Calculated properties

compound; space group; system; theory; result; experimental value
HgSe (mercuric selenide); C2, #5; -; LDA; volume 24.2 Å³/atom; HgSe (F-43m): volume 28.07 Å³/atom (diffraction)
GePb3C3Sn; R3m, #160; -; PET-OMAD-S (machine-learned potential); volume 20.4 Å³/atom; -
TiHf3S5Se3; P3m1; -; r2SCAN+rVV10; formation energy -1.67 eV/atom; -
Hf2PtAl3; Cmmm, #65; -; HSE06; lowest optical phonon at the zone centre (negative if imaginary) 84.45 cm⁻¹; -
LiBiOSe; P4/nmm, #129; -; LDA; formation energy -1.26 eV/atom; -
Ru2PtAl3; Cmmm, #65; under an applied pressure of 4.5 GPa; r2SCAN; "lattice constant a 4.162 Å; lattice constant b 12.52 Å; lattice constant c 3.042 Å; density 10.02 g/cm³; mean distance to the nearest neighbour 2.552 Å; shortest distance from Al to its first shell of neighbours 2.541 Å"; -
MgZnO2; I41/amd; -0.8% uniaxial strain along [001]; HSE06; calculated smallest direct gap 4.905 eV; MgZnO2 (alloy, P63mc): band gap 4.5 eV (film)
Y3AuAg2; P-3m1, #164; -; BEEF-vdW; density of states within about 0.2 eV of the Fermi level 0.706 states/eV per atom; -
CaMgTl2Br5Cl; P1, #1; -; PBEsol; volume 30.1 Å³/atom; -
VHfS3Se; P3m1, #156; -; rVV10; formation energy -1.22 eV/atom; -
LaInSe2; R3m, #160; -; rVV10; formation energy -1.35 eV/atom; -
RbCdIrI4Cl2; C2, #5; -; PET-MAD-S 1.6 (machine-learned potential); "shear modulus (Hill average) 5.61 GPa; Young's modulus (Hill average) 14.99 GPa; highest zone-centre vibration of the computed cell 304.8 cm⁻¹; Poisson's ratio (Hill average) 0.336; longitudinal speed of sound in a polycrystal 2.177 km/s; transverse speed of sound in a polycrystal 1.082 km/s"; -